When Co2MnGe (Fm-3m) is measured, the ordered moment is 3.25 μB (for Mn, XMCD) and the saturation magnetisation is 1.259 T (L21).
Task: estimate the r²SCAN result for Heusler Co2MnGe.
Answer: maximum local magnetic moment 3.17 Bohr magnetons, spontaneous magnetization 1.27 T, Fermi-level spin polarization magnitude 81 % and energy gain of the FM state over the most stable alternative spin configuration 150 meV per magnetic atom

Task: estimate the r²SCAN result for Li11Rh7Pd4Ga22 (space group #12).
Answer: average volume per atom 13.8 Å3/atom

In the lab, LaF3 (P-3c1) shows a volume of 13.80 Å³/atom (diffraction).
Task: estimate the r²SCAN result for tysonite LaF3 (space group #165).
Answer: average volume per atom 13.8 Å3/atom

Q: What does r2SCAN+rVV10 give for a (01-11)-oriented surface of Th2N2Te (space group #164)?
A: The ionization energy is 4.35 eV.

Task: estimate the r2SCAN+rVV10 result for MgHfN2 (space group #166).
Answer: average volume per atom 11.1 Å3/atom

Task: estimate the HSE06, with the vacuum from r2SCAN+rVV10 result for a (001)-oriented surface of CuAl3P2Se2 (space group #115).
Answer: HSE06 ionization potential 5.41 eV and electron affinity (EA) from the HSE06 hybrid functional 3.52 eV

Task: estimate the r²SCAN result for Ra2BaTiO5 (space group #123).
Answer: formation energy from the elements -3.03 eV atom⁻¹

Q: What does VASP (PBEsol with hybrid band edges) give for ZnTe–ZnSe alloy (40% ZnSe) doped with N to 10^17.5 cm⁻³, grown at 500 °C, anion share 0 and a hydrogen partial pressure of 10^−1 bar, with a post-growth anneal at 450 °C?
A: The common logarithm of the number of holes per cubic centimeter is 17.15, the log10 dopant solubility [cm^-3] is 17.97 and the dopant chemical potential relative to saturation is -0.0717 eV.

Task: estimate the r2SCAN+rVV10 result for PbVO3Cl (space group #14) (without spin polarization).
Answer: calculated density 6.12 g/cm³ and cohesive energy per atom 5.02 eV atom⁻¹

Q: What does r²SCAN give for a (110)-oriented surface of B20 RhSn?
A: The workfunction is 4.65 eV.

Task: estimate the r²SCAN result for Mg2HfNi2 (space group I4mm).
Answer: average volume per atom 16.5 Å3/atom

Q: What does r²SCAN give for the (31-1) surface of Ba2Pd2Zn (space group C2/c)?
A: The workfunction is 2.42 eV.

Q: What does HSE give for TbBi2O4Cl (space group #123) (remark: 4f levels left out)?
A: The computed band gap is 2.38 eV.

Task: estimate the r²SCAN result for BeWN2 (space group #186).
Answer: net magnetic moment μ 0.00 Bohr magnetons per atom

Q: What does GGA-PBE give for PaAu2Pb (space group Fm-3m)?
A: The net magnetic moment μ is 0.00 Bohr magnetons per atom.

Task: estimate the HSE result for PbThSi2O8 (space group #119).
Answer: computed band gap 1.91 eV

Task: estimate the HSE result for SiNI (space group Pca21).
Answer: computed band gap 3.56 eV

Task: estimate the GGA-PBE result for a (001)-oriented surface of V7Pt (space group #139).
Answer: surface formation energy 2.68 J/m2

Experiment gives Hf3N4 (I-43d) a density of 13.06 g/cm³ (cubic (c-Hf3N4)).
Q: What does r²SCAN give for Th3P4-type Hf3N4?
A: The calculated density is 13.02 g/cm³, the E_hull (compound itself excluded from the hull) is 87 meV/atom and the cohesive energy per atom is 7.25 eV atom⁻¹.

Q: What does HSE give for GaTi4VO12 (space group #1)?
A: The computed band gap is 3.00 eV.

Task: estimate the r²SCAN result for Zr2FeCo (space group #225).
Answer: maximum local magnetic moment 1.50 Bohr magnetons, spontaneous magnetization 0.23 T, Fermi-level spin polarization magnitude 37 % and energy gain of the FM state over the most stable alternative spin configuration 49 meV per magnetic atom

Task: estimate the r²SCAN result for PdO2 (space group #58).
Answer: computed band gap 0.43 eV

Q: What does r2SCAN+rVV10 give for Hg3PCl3 (space group #166)?
A: The calculated density is 6.80 g/cm³, the E_hull (compound itself excluded from the hull) is 33 meV/atom and the cohesive energy per atom is 2.01 eV atom⁻¹.

Task: estimate the r²SCAN result for ScUO4 (space group #123).
Answer: equilibrium crystal shape (ECS) elongation 1.07, particle flatness (Wulff model) 1, surface area fraction of the dominant form on the equilibrium crystal shape 79 %, area-averaged γ of the equilibrium crystal shape (ECS) 0.78 J/m2, E_form (5 nm NP) -3.566 eV atom⁻¹ and Wulff crystal sphericity 0.87